DFT results

We ran MACE-MPA-0 (machine-learned potential) on orthorhombic Sr₈Sb₃As (space group Amm2) and found that its cell volume per atom is 37 Å3/atom.
We ran OFR2 on Zr2CO (space group R-3m) (-1% uniaxial strain along [0001]) and found that its cell volume per atom is 12 Å3/atom.
We ran GGA-PBEsol on trigonal GaB₃As₃Bi (space group P3m1) and found that its softest optical mode frequency at q = 0 (negative if unstable) is 55.10 1/cm.
In the lab, CdP2 (Pna21) shows a volume of 23.07 Å³/atom (diffraction). We ran r²SCAN on orthorhombic cadmium diphosphide and found that its cell volume per atom is 23 Å3/atom.
When Ti2Cr (space group Cmcm) (-1.2% uniaxial strain along [010]) is calculated with r²SCAN, the N(E) within ~0.2 eV of EF is 1.271 states/eV per atom, the E_strain is 0.763 meV per atom and the uniaxial stress (tension positive) is -1.573 GPa.
When AlCoIrNi (space group Pmmm) is calculated with MS-PBEl, the cell volume per atom is 12 Å3/atom.
We ran r²SCAN on tetragonal CuLaP₂ (space group I-4m2) and found that its formation energy is -1.0 eV/atom.
When InGa2BSb4 (space group Pm) is calculated with MACE-MPA-0 (machine-learned potential), the softest optical mode frequency at q = 0 (negative if unstable) is 35.61 1/cm.